Computed values

formula & space group & system & functional & remark & result & experiment \\
\hline
Co2 Cu3 Ni2 & Imm2, orthorhombic & at 4 GPa & PBEsol & - & V/N 10.6 Å3/atom & - \\
Ta & Fm-3m & - & r2SCAN & doubtful: the cell is unstable against strain in DFT & elastic tensor component C11 134.4 GPa; elastic tensor component C12 232.3 GPa; elastic tensor component C44 83.10 GPa & - \\
Si1 Ta8 & I4/mmm, tetragonal & - & r²SCAN+SOC & - & electronic DOS in a window of about ±0.2 eV centered on the Fermi energy 0.828 states/eV per atom & - \\
Sr1 Te6 Zn5 & C2/m, monoclinic & - & r2SCAN & - & V/N 27.5 Å3/atom & - \\
Ag1 Cs2 Fr3 P1 Sb1 & R3m, rhombohedral & - & r2SCAN & - & me* 0.18 m_e & - \\
Al1 Cd1 N1 O1 & Pmc21, orthorhombic & constrained to the ZnAlNO lattice & TASK & - & calculated minimum vertical band gap 3.164 eV & - \\
Nb & - & sheared by +1.8% between the [110] and [001] axes & GFN1-xTB (tight binding) & - & E_strained − E_unstrained 0.655 meV atom⁻¹; shear stress 0.673 GPa & - \\
Ge1 Nb3 Ni2 Si3 & Cm, monoclinic & - & PET-OMat-S (machine-learned potential) & - & G_Hill 73.86 GPa; Hill-averaged Young's modulus 194.8 GPa; Poisson's ratio from the Hill-averaged bulk and shear moduli 0.319; longitudinal sound velocity vl (polycrystalline) 6.274 km/s; polycrystalline shear wave velocity 3.236 km/s; θD^el 442.7 K & - \\
Cu1 Fe1 S2 & P-4m2, tetragonal & constrained to the CuAlS2 lattice & PBEsol & - & electronic DOS in a window of about ±0.2 eV centered on the Fermi energy 1.129 states/eV per atom; mean magnitude of the group velocity on the Fermi surface 2.069 10⁵ m/s; spin polarization ratio near the Fermi energy -38.77 %; maximum local spin moment 2.855 Bohr magnetons & unstrained Cu1 Fe1 S2 (chalcopyrite, tetragonal, I-42d): ordered moment = 3.85 μB (for Fe, powder neutron diffraction) \\
CdSe & P63/mmc & - & OFR2 & - & V/N 22.8 Å3/atom & CdSe (P63mc): volume = 28.05 Å³/atom (diffraction) \\
Al4 Au4 Ni3 Pd1 Pt4 & I4mm, tetragonal & - & PET-OMat-S (machine-learned potential) & - & G_Hill 46.23 GPa; Hill-averaged Young's modulus 126.7 GPa; elastic tensor component C11 225.4 GPa; elastic tensor component C12 115.5 GPa; elastic tensor component C13 147.2 GPa; elastic tensor component C33 192.3 GPa & - \\
B2 TiAu & Pm-3m, cubic & at 7.5 GPa & HSE06 & - & electronic DOS in a window of about ±0.2 eV centered on the Fermi energy 0.472 states/eV per atom; spin polarization ratio near the Fermi energy 13.88 %; maximum local spin moment 0.966 Bohr magnetons & TiAu (orthorhombic Pmma) at ambient pressure: ordered moment = 0.15 μB (for Ti, neutron diffraction) \\
As1 I6 In1 K2 & R3, rhombohedral & - & HSE06 & - & formation energy from the elements -0.88 eV/atom & - \\
As1 Bi1 Mg2 O6 & R3, rhombohedral & - & MS0 & - & calculated minimum vertical band gap 2.898 eV & - \\
Pt1 Se8 Sn2 Zr1 & P2/m, monoclinic & - & HSE06+D3 & - & calculated Eg 0.93 eV & - \\
Li2 O4 U1 & Cmmm, orthorhombic & - & HSE06 & - & calculated minimum vertical band gap 3.979 eV & - \\
Ga1 Hf1 Ni1 & P-62m, hexagonal & -1.5% (0001) biaxial strain & PBEsol & - & V/N 14.9 Å3/atom & - \\
HfSiC2 & R3m & - & r2SCAN & - & absorption edge at α = 10 μm⁻¹ 2.021 eV; R(589 nm) 34.66 %; real refractive index (589 nm) 3.775; k at 589 nm 0.558; real refractive index (193 nm) 2.656; k at 193 nm 1.865 & - \\
Cu6 Ge1 In1 & P4/mmm, tetragonal & - & PBEsol & - & V/N 12.9 Å3/atom & - \\
CuInSb & I4mm & on the lattice of AgInSb & HSE03 & - & calculated Eg 0.00 eV & - \\
wolframite-type ScTaO4 & P2/c & - & evGW0@r²SCAN & - & calculated Eg 6.42 eV & - \\
Ag1 Al1 Mg1 Se3 & Cm, monoclinic & - & evGW0@r²SCAN & - & calculated Eg 2.31 eV & - \\
As2 Cu6 La1 & P4/mmm, tetragonal & constrained to the SrCu6As2 lattice & PBEsol & - & electronic DOS in a window of about ±0.2 eV centered on the Fermi energy 0.355 states/eV per atom & - \\
ZrCo2Ga & Fm-3m & on the lattice of ZrPd2Ga & PBEsol+SOC & - & electronic DOS in a window of about ±0.2 eV centered on the Fermi energy 0.515 states/eV per atom; maximum local spin moment 0.690 Bohr magnetons; highest atom-resolved orbital moment mL in absolute value 0.030 Bohr magnetons & - \\
CdHg4S2Se3 & Imm2 & - & PET-MAD-S 1.6 (machine-learned potential) & - & incompressibility 49 GPa & - \\
Co1 Mn1 & P3m1, trigonal & +2.4% equibiaxial strain in (10-10), other strain components zero & LDA & - & electronic DOS in a window of about ±0.2 eV centered on the Fermi energy 1.529 states/eV per atom; mean magnitude of the group velocity on the Fermi surface 2.302 10⁵ m/s; spin polarization ratio near the Fermi energy -3.03 %; maximum local spin moment 1.198 Bohr magnetons & - \\
Ag3SnF7 & R3m & - & PBEsol & doubtful & hole effective mass (harmonic mean over directions) 3.216 m_e & - \\
Co8 Ni1 Pt1 & P3m1, trigonal & - & PET-OMat-S (machine-learned potential) & - & formation energy from the elements 0.02 eV/atom & - \\
Al1 Fe4 Ga1 La4 & C2, monoclinic & - & PBEsol & - & electronic DOS in a window of about ±0.2 eV centered on the Fermi energy 1.041 states/eV per atom; spin polarization ratio near the Fermi energy -26.42 %; maximum local spin moment 1.042 Bohr magnetons & - \\
Hg1 Li2 S2 Se2 Si1 & Aem2, orthorhombic & - & PBEsol+D3 & doubtful: it includes the strain energy of another functional's geometry & formation energy from the elements -0.87 eV/atom & - \\
O12 Rh2 Y5 & C2/m, monoclinic & - & r²SCAN+rVV10 & - & magnetic moment per atom 0.16 μ_B/atom & - \\
Pt1 Se3 Ta1 Te1 & Cm, monoclinic & - & SCAN+rVV10 & - & electronic DOS in a window of about ±0.2 eV centered on the Fermi energy 0.537 states/eV per atom & - \\